DFT results

We ran PBE on a neutral O vacancy (next to 1 Ge, 1 O, 1 Si and 1 Sn) in ordered Sn0.25Ge0.5Si0.25O2 in Cmm2, no. 35 (24-atom supercell, referenced to the pure elements) and found that its E_form is 3.53 eV. When the (0001) surface plane of beta-N4Sn3 (8.6-Å-thick slab) is calculated with HSEsol, the calculated E_gap is 0.97 eV. In experiments on bulk N4Sn3 (γ, spinel, Fd-3m), the band gap is 1.55 eV. We ran SevenNet-0 (machine-learned potential) on a neutral F vacancy (site 3 of 4) in CuF8Na4Pd in P-1, no. 2 (28-atom supercell, referenced to the pure elements) and found that its E_form is 2.55 eV. We ran PBE on tetragonal perovskite O3SrZr and found that its a is 5.811 Å, its unit-cell parameter c is 8.403 Å, its crystallographic density Dx is 5.309 g/cc, its mean nearest-neighbour (NN) spacing is 2.209 Å and its average distance d_avg from Zr to the 6 nearest atoms is 2.107 Å. Experiment gives O3SrZr (I4/mcm) a = 5.85, c = 8.295 Å (tetragonal, high-temperature form, above 900 C) and a density of 5.3 g/cm³ (tetragonal perovskite, 1173 K, theoretical density). When L10 FeNi in P4/mmm, no. 123 is calculated with LDA, the DOS within ~0.2 eV of EF is 0.721 states/eV per atom, the average Fermi velocity is 3.923 10⁵ m/s, the spin polarization P close to the Fermi level is -19.26 % and the largest atomic spin magnetic moment is 2.398 μB. In experiments on FeNi (alloy, Fm-3m), the ordered moment is 2.6 μB (for Fe, neutron diffuse scattering). When Al3In3P2Sb4 in Cm, no. 8 is calculated with PET-OMat-S (machine-learned potential), the formation energy per atom is -0.14 eV per atom. When Cu3In2O6Sc in C2/m, no. 12 is calculated with PW91, the calculated E_gap is 1.15 eV. We ran PBEsol on a neutral O vacancy (next to 2 Zr) in Ba2O6TaZr in P4/mmm, no. 123 (30-atom simulation cell) and found that its DOS within ~0.4 eV of EF is 0.248 states/eV per atom. When the (0001) surface plane of Pt2Si3 in P6_3/mmc, no. 194 (6.1-Å-thick slab) is calculated with PBE, the surface formation energy is 1.15 J m-2. We ran PBEsol on the (10-10) surface plane of C2NNbZr2 in P-3m1, no. 164 (5.6-Å-thick slab) and found that its DOS within ~0.2 eV of EF is 0.601 states/eV per atom. We ran PBE on a neutral Si vacancy (site 2 of 2) in kyanite (Al2SiO5) in P-1 (32-atom cell) and found that its average outward movement of the atoms coordinating the defect site is 0.203 Å and its largest atomic shift in the host crystal is 0.345 Å. When ordered In0.5Ga1.5BP3 in C2, no. 5 is calculated with r²SCAN, the crystallographic density Dx is 4.157 g/cc, the mean nearest-neighbour (NN) spacing is 2.132 Å, the a is 11.60 Å, the unit cell dimension b is 5.221 Å, the unit-cell parameter c is 7.378 Å and the β angle of the conventional unit cell is 108.2 °. We ran r2SCAN+D3(BJ) on I substituting for Te in BiFTe in P6_3mc, no. 186 (1-in-8 replacement) and found that its calculated widest DOS gap near the Fermi level EF is 1.215 eV and its calculated energy of the lowest unoccupied state relative to the highest occupied state is 0.000 eV. When the (100) surface plane of Ni5Pd2 in C2/m, no. 12 (8.3-Å-thick slab) is calculated with PET-OMat-S (machine-learned potential), the surface formation energy is 1.96 J m-2. We ran SCAN on Nb3BC in Pmc21 and found that its DOS within ~0.4 eV of EF is 0.326 states/eV per atom. When a neutral Zn vacancy (site 3 of 3) in Cd3S4Se2Zn3 in P3m1, no. 156 (36-atom simulation cell) is calculated with WC (remark: doubtful: the moment doesn't fit the electron count, so bands are partly filled on this k-mesh), the total spin moment per cell is 1.105 μB and the largest atomic spin magnetic moment is 0.134 μB. When the (110) surface plane of ClCsITl in P4mm, no. 99 (10.2-Å-thick slab) is calculated with r²SCAN, the electron affinity (EA) is 1.87 eV. We ran SCAN on a neutral Sb vacancy (next to 3 Se and 3 Te) in GeSb2Se2Te2 in R3m, no. 160 (28-atom supercell, referenced to the pure elements) (remark: doubtful: it includes the strain energy of another functional's geometry) and found that its E_form is 1.31 eV. We ran MACE-MPA-0 (machine-learned potential) on the (010) surface of In3AsSb2 in Imm2 (6.9 Å film) and found that its surface formation energy is 0.38 J m-2. When Si substituting for B (site 1 of 2) in BN in P3m1 (under +1% of biaxial strain in the (0001) plane, 1 in 18) is calculated with LDA, the total spin moment per cell is 1 μB and the largest atomic spin magnetic moment is 0.699 μB. We ran PBE on the (11-20) surface of ZnHgTe2 in R3m (4.5 Å film) and found that its calculated E_gap is 1.64 eV. We ran PBEsol on the (110) surface plane of half-Heusler NiSnTi (8.3-Å-thick slab) and found that its electron work function is 4.30 eV. When the (100) surface of SrCoNiAs2 in I-4m2 (8.1 Å film) is calculated with PBE, the electron work function is 3.88 eV. When a 2D slab of HfSSe in P3m1, no. 156 (number of layers: 3) is calculated with PBE+D3(BJ), the valence band maximum below the vacuum level is 5.70 eV. We ran r²SCAN on the (100) surface of TiVO4 in Pmn21 (8.7 Å film) and found that its net spin moment is 0.17 μ_B/atom. When a neutral S antisite on the Te site (next to 3 Sb) in a sheet of S2Sb2SnTe2 (in-plane strain εxx = εyy = -0.5%, 28 atoms per cell) is calculated with optB86b-vdW (remark: doubtful), the electron affinity (EA) is 4.42 eV. When the (11-20) surface plane of PdPtTe2 in P-3m1, no. 164 (10.5-Å-thick slab) is calculated with WC (remark: doubtful: it includes the strain energy of another functional's geometry), the surface formation energy is 0.63 J m-2. When the (100) surface plane of CoMnSi in Pnma, no. 62 (8.4-Å-thick slab) is calculated with BLYP, the electron work function is 3.32 eV. When Ga3Al2PSb3As in Cm is calculated with HSE06@PBE, the calculated E_gap is 0.80 eV. We ran PBE on the (10-10) surface plane of ReRu in P-3m1, no. 164 (7.1-Å-thick slab) and found that its DOS within ~0.2 eV of EF is 0.972 states/eV per atom. We ran HSE06@PBE on the (110) surface of chalcopyrite LiInTe2 in I-42d (13.8 Å film) and found that its calculated Eg^dir is 2.313 eV. As measured, bulk LiInTe2 (tetragonal, I-42d) has a band gap of 1.5 eV (direct). We ran vdW-DF on AsLaRh in I4_1md, no. 109 and found that its DOS within ~0.4 eV of EF is 0.583 states/eV per atom.